{"compound": "Ce2Ni3ZnSi4", "space_group": "P-4m2, #115", "method": "DFT-r2SCAN", "mean atomic volume [A^3/atom]": 15.8}
{"compound": "Y2FeCrO6", "space_group": "P21/c, #14", "method": "DFT-r2SCAN", "mean atomic volume [A^3/atom]": 11.1}
{"compound": "Cs2RuO4 (cesium ruthenate)", "space_group": "Pnma, #62", "method": "DFT-r2SCAN", "mean atomic volume [A^3/atom]": 22.7}
{"compound": "ordered Hf0.5Ti0.5Ni3", "space_group": "P63/mmc, #194", "method": "DFT-r2SCAN", "mean atomic volume [A^3/atom]": 12.0}
{"compound": "wurtzite mercury selenide", "method": "r2SCAN+rVV10", "mean atomic volume [A^3/atom]": 29.0, "experimental value": "HgSe (F-43m): volume 28.07 Å³/atom (diffraction)"}
{"compound": "Ra2CuScO4", "space_group": "P4/mmm, #123", "method": "DFT-r2SCAN", "mean atomic volume [A^3/atom]": 17.6}
{"compound": "Sr2NiSi", "space_group": "R3m, #160", "method": "DFT-r2SCAN", "mean atomic volume [A^3/atom]": 30.5}
{"compound": "Ag6Si2O7 (silver pyrosilicate)", "space_group": "P2/c, #13", "method": "DFT-HSE06", "mean atomic volume [A^3/atom]": 14.0, "experimental value": "volume 13.57 Å³/atom (diffraction)"}